As measured, Pb3MgNb2O9 (cubic perovskite (average), B-site disordered relaxor, Pm-3m) has an electronic permittivity of 5.83 (single crystal, fit of IR reflectivity). At the r2SCAN level, Pb3MgNb2O9 (lead magnesium niobate) [Cmmm] shows an ε∞ of 6.51, a minimum optical phonon frequency at q = 0 of -173 cm⁻¹ and a highest phonon frequency at Γ with the non-analytical term correction of 833 cm⁻¹.